PBE+D3(BJ) run on ordered InTe0.5Se0.5, two-dimensional (2D) nanosheet, 180°-twisted bilayer, Se-on-Te stacking (remark: doubtful) finished: electron affinity = 4.16 eV
DFT (PBE) run on trigonal ScBN2 [No. 156] (remark: doubtful) finished: electron effective mass = 0.97 electron masses
rSCAN run on tetragonal TiWCo4Al2 [No. 123], 2/2 SL (remark: doubtful: it includes the strain energy of another functional's geometry) finished: formation energy = -0.35 eV per atom
r2SCAN+rVV10 run on AgCu3Ni2AlSn [Pmm2], 1 + 1 superlattice finished: computed band gap = 0.00 eV
DFT (PBE) run on orthorhombic CoCuGaAs [No. 31] finished: volume = 14.2 Å³ per atom
DFT (LDA) run on B2CTe, two-dimensional (2D) nanosheet, two monolayers stacked with a 180° twist, boron above boron finished: density of states within about 0.2 eV of the Fermi level = 0.215 states/eV per atom, binding energy of the two layers = 0.418 J/m²
DFT (PBEsol) run on hexagonal CoPd [No. 187], 3/3 SL finished: resistivity times mean free path, ρλ (mean over directions) = 7.333 10⁻¹⁶ Ω m², resistivity times mean free path, ρλ (in the basal plane) = 5.909 10⁻¹⁶ Ω m², resistivity times mean free path, ρλ (along c) = 14.16 10⁻¹⁶ Ω m²
HSEsol run on rhombohedral ordered MoTe0.5S0.5Se [No. 160], 1/1 SL finished: computed band gap = 0.76 eV
DFT (PBE) run on PdPtSi2 [Pmn21], 2 + 2 superlattice (remark: doubtful: the average over energy may be far from the value at the Fermi level itself, and can even change the other way) finished: density of states within about 0.4 eV of the Fermi level = 0.246 states/eV per atom
PBE+D2 run on CoAg [P-6m2] finished: density of states within about 0.4 eV of the Fermi level = 1.104 states/eV per atom, spin polarisation near the Fermi level = -73.18 %, largest spin moment on one atom = 1.823 μB
DFT (PBEsol) run on TiSnSe4 [P2221], 2 + 2 superlattice finished: density = 4.743 g/cm³, mean distance to the nearest neighbour = 2.447 Å, lattice constant a = 5.711 Å, lattice constant b = 10.40 Å, lattice constant c = 5.687 Å, mean distance from Sn to its 4 nearest neighbours = 2.555 Å
DFT (PBEsol) run on EuSrAu2As2 [P-3m1] finished: formation energy = -0.94 eV per atom
r2SCAN+D3(BJ) run on cobalt dioxide (CoO2), two-dimensional (2D) nanosheet, bilayer, parallel stacking, O over Co finished: work function = 8.09 eV
DFT (PBEsol) run on tetragonal Ba2F2IBr [No. 99], 1/1 SL finished: volume = 26.7 Å³ per atom
PET-OMat-S (machine-learned potential) run on Heusler TiCo2Sn finished: volume = 14.1 Å³ per atom; vs measured: volume 14.02 Å³/atom (diffraction)
DFT (LDA) run on CuNbO3 [R-3c] finished: lattice constant a = 5.104 Å, lattice constant c = 14.18 Å, density = 6.368 g/cm³, mean distance to the nearest neighbour = 1.938 Å, mean distance from Nb to its 6 nearest neighbours = 1.990 Å
DFT (PBEsol) run on PdPtAu2 [P-6m2], 2 + 2 superlattice finished: computed band gap = 0.00 eV
DFT (r2SCAN) run on AsSbSe2Te, two-dimensional (2D) nanosheet, two monolayers stacked with a 180° twist, selenium above selenium (remark: doubtful) finished: ionization energy = 5.50 eV
DFT (PBEsol) run on hexagonal NiSn [No. 194] finished: formation energy = -0.30 eV per atom; vs measured: NiSn (phase not stated): formation enthalpy -62.7 kJ/mol (298 K)
hybrid DFT (HSE06) run on molybdenum disulphide (MoS2), two-dimensional (2D) nanosheet, 2L, θ = 180°, S-over-hollow registry finished: ionization energy = 5.87 eV
SevenNet-l3i5+D3(BJ) (machine-learned potential) run on CdZnTeSe [R3m] finished: formation energy = -0.49 eV per atom
LDA (VWN) run on ScAg2Al [Fm-3m] finished: density of states within about 0.4 eV of the Fermi level = 0.388 states/eV per atom
SevenNet-l3i5 (machine-learned potential) run on rhombohedral ScYInGaN4 [No. 160], 1/1 SL finished: formation energy = -0.80 eV per atom
DFT (PBEsol) run on In3PSb2 [P3m1] finished: density = 5.447 g/cm³, mean distance to the nearest neighbour = 2.682 Å, lattice constant a = 4.459 Å, lattice constant c = 10.96 Å, mean distance from P to its 4 nearest neighbours = 2.638 Å